Task: estimate the DFT (PBE) result for Ta₂O₅ in Cmmm, no. 65 (+2% axial strain along [010] at fixed cross-section).
Answer: strain energy Es 6.108 meV/atom and uniaxial normal stress (compression negative) 6.764 GPa

Task: estimate the PET-MAD-S 1.6 (machine-learned potential) result for GeSnSeTe in P4/mmm, no. 123.
Answer: K0 47 GPa

Q: What does LAK give for SbBN2 in P3m1?
A: The calculated smallest valence-to-conduction band gap at the same k-point is 0.744 eV.

Q: What does PET-OMat-S (machine-learned potential) give for GeBi2Te4 in I-4m2?
A: The lowest ω_opt(Γ) (< 0 if imaginary) is -98.27 cm^-1.

Q: What does r²SCAN+rVV10 give for Sn₂CuPt in P3̄m1, no. 164?
A: The calculated energy gap is 0.00 eV.

Task: estimate the r2SCAN meta-GGA result for Al₃Co in Pm3̄m, no. 221 (+3% axial strain along [111] at fixed cross-section).
Answer: lowest ω_opt(Γ) (< 0 if imaginary) 114.8 cm^-1

Q: What does rev-vdW-DF2 give for Nb₄Ta₃ZrN₈ in P3m1, no. 156 (biaxial ε∥ = +1%, (0001) plane)?
A: The electronic density of states near the Fermi level (within about 0.4 eV) is 0.240 states/eV per atom.

Task: estimate the revTPSS result for InScO₃ in R3c, no. 161 (remark: doubtful: it includes the strain energy of another functional's geometry).
Answer: formation energy from the elements -2.55 eV atom⁻¹

Task: estimate the MS2 result for ZnAg2Sn in Fm-3m.
Answer: electronic density of states near the Fermi level (within about 0.2 eV) 0.328 states/eV per atom and average Fermi velocity 10.85 10⁵ m/s

Task: estimate the DFT-LDA result for SnSiGe₂O₈ in P2/m, no. 10 (strained +1.12% in shear between [001] and [010]).
Answer: hole conductivity effective mass (directional harmonic mean) 1.434 m0, strain energy Es 0.553 meV/atom and shear stress component 1.698 GPa

In experiments on AlN (P63mc), the volume is 10.43 Å³/atom (diffraction).
Q: What does PW91 give for wurtzite AlN in P63mc?
A: The atomic volume is 10.7 Å3/atom.

Task: estimate the MACE-MPA-0 (machine-learned potential) result for NaPb3 in Pm-3m.
Answer: K0 33 GPa

Experiment gives unstrained TiO2 (anatase, I41/amd) a smallest direct gap of 3.5 eV.
Q: What does DFT (PBEsol) give for TiO₂ in Fm3̄m, no. 225 (lattice parameters set to ZrO₂ values)?
A: The calculated smallest valence-to-conduction band gap at the same k-point is 1.450 eV.

Q: What does SevenNet-0+D3(BJ) (machine-learned potential) give for Ga₂In₂SSe₃ in P3m1, no. 156 (-2% axial strain in the [112̄0] direction)?
A: The atomic volume is 26.2 Å3/atom.

Q: What does revPBE give for Mg3Hg3S5Se in P3m1 (remark: doubtful: it includes the strain energy of another functional's geometry)?
A: The formation energy from the elements is -0.83 eV atom⁻¹.

Measurements on unstrained AlAs (F-43m) find a volume of 22.67 Å³/atom (diffraction).
Q: What does DFT (PBEsol) give for rock-salt AlAs (biaxial ε∥ = +3%, (001) plane)?
A: The atomic volume is 19.0 Å3/atom.

Task: estimate the DFT (PBE) result for Cs2Nb2I3Br3 in Amm2 (remark: doubtful).
Answer: hole conductivity effective mass (directional harmonic mean) 1.217 m0

Task: estimate the PET-OMat-S (machine-learned potential) result for AlGa₂P₂Sb in P3m1, no. 156.
Answer: K0 62 GPa

Task: estimate the DFT (PBEsol) result for AgNi₃N in Pm3̄m, no. 221.
Answer: atomic volume 10.7 Å3/atom

Task: estimate the WC result for Zn₃CdMg₂Se₆ in P3m1, no. 156 (biaxial ε∥ = -0.5%, (112̄0) plane).
Answer: CBM effective mass 0.12 m0

Q: What does SevenNet-0+D3(BJ) (machine-learned potential) give for Ti₂HfBa₃O₉ in Pmm2, no. 25?
A: The formation energy from the elements is -3.31 eV atom⁻¹.

Task: estimate the DFT (PBEsol) result for ordered Sc₀.₅Al₀.₅N in I4₁/amd, no. 141.
Answer: cell length a 4.349 Å, lattice constant c 8.360 Å, ρ 4.198 g/cc, mean NN distance 2.042 Å, shortest N–X distance (X in the first shell) 1.997 Å and distance from nitrogen to the furthest atom in its first coordination sphere 2.183 Å

Q: What does PBE+U give for MnRuY₂O₆ in Fm3̄m, no. 225?
A: The net magnetization is 0.46 μB per atom.

Q: What does PET-OMat-S (machine-learned potential) give for PtSrSb in P6̄m2, no. 187 (biaxial ε∥ = -0.75%, (0001) plane)?
A: The atomic volume is 27.4 Å3/atom.

Q: What does DFT (PBEsol) give for NiMgO₂ in R3̄m, no. 166 (remark: without LO-TO splitting)?
A: The top zone-centre optical mode is 534 cm^-1.

Experimentally, WTe2 (6-layer polytype, Pmn21) has a band gap of 0.03 eV (film, doped, 2 layers, 10 K, ARPES).
Task: estimate the PBE0@PBE result for 2H-WTe₂ (biaxial ε∥ = +1.5%, (0001) plane).
Answer: calculated energy gap 1.76 eV

Task: estimate the DFT (PBEsol) result for c-BAs (biaxial ε∥ = -2.4%, (001) plane).
Answer: strain energy Es 16.77 meV/atom and average in-plane stress (σxx + σyy)/2 (tensile > 0) -8.228 GPa

Experimentally, unstrained GaSb (4-coordinated, F-43m) has a bulk modulus of 56.1 GPa.
Q: What does r²SCAN+D4 give for GaSb (lattice parameters set to GaBi values)?
A: The K0 is 32 GPa.

Q: What does r2SCAN meta-GGA give for FeY₂NaO₆ in R3̄, no. 148?
A: The formation energy from the elements is -2.66 eV atom⁻¹.

Task: estimate the r2SCAN meta-GGA result for ScMgKH₆ in P6̄m2, no. 187.
Answer: hole conductivity effective mass (directional harmonic mean) 0.699 m0

In experiments on PtCo (P4/mmm), a = 2.691, c = 3.684 Å (diffraction). In experiments on PtCo (phase not stated), the density is 15.7 g/cm³ (X-ray density).
Q: What does DFT (PBEsol) give for L10 PtCo in P4/mmm, no. 123 (ferromagnetic (001) planes stacked antiferromagnetically)?
A: The cell length a is 2.674 Å, the lattice constant c is 3.596 Å, the ρ is 16.41 g/cc and the mean NN distance is 2.609 Å.

As measured, ZnP4 (P41212) has a = 5.015, c = 14.54 Å.
Q: What does DFT (PBEsol) give for ZnP4 in P41212?
A: The cell length a is 4.965 Å, the lattice constant c is 14.39 Å, the ρ is 3.543 g/cc, the mean NN distance is 2.244 Å, the shortest Zn–X distance (X in the first shell) is 2.496 Å and the distance from zinc to the furthest atom in its first coordination sphere is 2.716 Å.